Calculated properties

Calculations on ZrGeO4 (I41md) (on the lattice of ZrPbO4) with DFT (PBEsol) (remark: without LO-TO splitting) yield a top optical phonon of 618 cm⁻¹. As measured, unstrained ZrGeO4 (I41/a) has a highest zone-centre phonon of 802 cm⁻¹ (powder, Raman spectroscopy).

Calculations on AlBN2 (R3m) with rMGGAC yield a theoretical band gap of 4.06 eV.